First-principles data

Compound; Space group; System; Functional; V/N [Å3/atom]; expt.
BaZr₂As₂; No. 139; -; DFT (r2SCAN); 27; -
VAu₄; No. 139; -3% (001) biaxial strain; DFT (LDA); 16; -
ordered Ba₀.₅Sr₀.₅SnSe₂; No. 10; -; DFT (r2SCAN); 31; -
ZnZr; No. 164; -; TM; 19; ZnZr (Pm-3m): volume 18.56 Å³/atom (diffraction)
L10 PdCu; No. 123; -; DFT-PBEsol; 13; PdCu (Pm-3m): volume 13.34 Å³/atom (diffraction)
CuAu-ordered In₀.₅Ga₀.₅P; -; -; DFT-PBEsol; 23; -
ordered In₀.₅Al₀.₂₅Ga₀.₂₅S; No. 121; -; BEEF-vdW; 25; -
ordered In₀.₂₅Ga₀.₂₅Al₀.₅N; No. 166; +1% (0001) biaxial strain; PET-OMat-S (machine-learned potential); 10; -
PdPt₃S₄; No. 12; -; DFT (r2SCAN); 17; -
ordered Hg₀.₅Zn₀.₅Se₀.₇₅Te₀.₂₅; No. 8; +1.2% (001) biaxial strain; Stillinger-Weber (force field); 27; -
LaYNi₄In₂; No. 187; -; GAM; 19; -
calcium trisulfide (CaS₃); No. 41; -; WC; 21; -
YNiHgGe₂; No. 119; +1.5% (001) biaxial strain; r2SCAN+rVV10; 19; -
NbRu₂Al; No. 225; -0.8% [001] uniaxial strain; r2SCAN+SOC; 15; unstrained NbRu2Al (Fm-3m): volume 14.43 Å³/atom (diffraction)
Cd₂HgS₂Se; No. 1; -; hybrid DFT (HSE06); 24; -
Ta₂RhAl₃; No. 194; -; rev-vdW-DF2; 15; -
Al₆PAs₅; No. 21; +1.5% (001) biaxial strain; DFT-PBEsol; 23; -
Sn₄ZrS₉Te; No. 156; -; rVV10; 24; -
Hf3Ni2IrCu3Al3; Imm2; -; DFT (r2SCAN); 15; -
Pd10ZnCd; C2/m; -; DFT (r2SCAN); 15; -
CaCdBi2S4Br2; C2/m; -; DFT-PBEsol; 25; -
Sb₂S₂Se; No. 166; -1.5% (0001) biaxial strain; HSE06+D3; 25; -
NaLi₂BiBr₆; No. 148; -; DFT-PBEsol; 29; -
Zn2AgB; R3m; -; PET-OMat-S (machine-learned potential); 14; -
K₅CuO₄; No. 12; -; r2SCAN+D3(BJ); 19; -
Ba₂CaNbO₆; No. 12; -; DFT-PBEsol; 15; -
ordered Sn₀.₄₃₇₅Ge₀.₃₇₅Si₀.₁₈₇₅; No. 6; -; GFN1-xTB (tight binding); 27; -
ordered Sn₀.₂₅Si₀.₇₅; No. 12; -; DFT (r2SCAN); 23; -
TiPtSi; No. 186; -; rev-vdW-DF2; 15; -
TiTa5; P2/m; -; SevenNet-l3i5 (machine-learned potential); 18; -
scandium niobate (ScNbO₄); No. 36; -; HSEsol; 12; -
Pb2OFBr; Cmme; -; MS1; 23; -